DFT results

Q: What does TASK give for LiCuIn2Se4 (I-42m, tetragonal)?
A: The calculated band gap is 1.15 eV.
Experiment gives LiCuIn2Se4 (alloy, I-42d) a band gap of 1.5 eV.

Q: What does r2SCAN give for Hg3TeS2 (C2, monoclinic)?
A: The hole mass (harmonic mean over directions) is 1.032 m_e.

Task: estimate the r2SCAN result for ordered Mg0.5Zn0.5SnO3 (Imm2, orthorhombic).
Answer: energy of formation -1.74 eV/atom

Q: What does SOGGA11 give for TiAg5 (P-62m)?
A: The density of states within about 0.2 eV of the Fermi level is 0.834 states/eV per atom.

Task: estimate the PBEsol result for ordered VNiGe0.5Si0.5 (P4mm, tetragonal).
Answer: bulk modulus 200 GPa

Task: estimate the PBEsol result for CrCl3 (R-3c) (remark: without LO-TO splitting).
Answer: top optical phonon 334 cm-1

Q: What does SevenNet-l3i5+D3(BJ) (machine-learned potential) give for MgAg2SnSe4 (I-42m)?
A: The lowest optical phonon at the zone centre (negative if imaginary) is 25.92 cm⁻¹.

Task: estimate the HSE06 result for K2CaIBr3 (Cm, monoclinic).
Answer: calculated band gap 4.51 eV

Task: estimate the GW (G0W0 from r2SCAN) result for seleninyl difluoride (Pca21, orthorhombic) (P = 2 GPa).
Answer: calculated smallest direct gap 6.458 eV

Task: estimate the CAM-B3LYP result for CaVZnF6 (P312, trigonal) (biaxially strained by +1.2% in the (0001) plane) (remark: without LO-TO splitting).
Answer: top optical phonon 448 cm-1

Q: What does HISS+SOC give for ordered In0.2Ga0.8P (I-4, tetragonal)?
A: The calculated smallest direct gap is 2.855 eV.

Q: What does HSE06 give for NaAg3ZrSe4 (P-43m, cubic) (remark: without LO-TO splitting)?
A: The top optical phonon is 272 cm-1.

Task: estimate the r2SCAN result for ZnSe (R3m).
Answer: density 5.268 g/cm³, mean distance to the nearest neighbour 2.453 Å, lattice constant a 4.001 Å, lattice constant c 49.24 Å and mean distance from the Se site to its 4 nearest neighbours 2.454 Å
Experiment gives ZnSe (zincblende, F-43m) a density of 5.27 g/cm³.

Q: What does PET-OMat-S (machine-learned potential) give for ordered Si0.75Ge0.25O2 (P1, triclinic)?
A: The volume is 15.9 Å³/atom.

Q: What does EAM (force field) give for AlZr3 (Pmm2, orthorhombic)?
A: The volume is 22.3 Å³/atom.
In experiments on AlZr3 (Pm-3m), the volume is 21.18 Å³/atom (diffraction).

Q: What does AM05 give for YSc4AlN6 (Pmmm, orthorhombic) (remark: doubtful: the gap is so narrow that the bands may be crossed or inverted)?
A: The calculated band gap is 0.07 eV.